Simulation summary

m-ZrO2, +3.6% shear strain between [010] and [001]
functional: HSE06@PBE
calculated band gap Eg: 5.58 eV
experiment: unstrained ZrO2 (P21/c): band gap = 5.5 eV

calcium strontium tin oxide (CaSrSn2O6) (P4/mmm, No. 123), at 12 GPa
functional: HSE06@PBE
calculated band gap Eg: 4.69 eV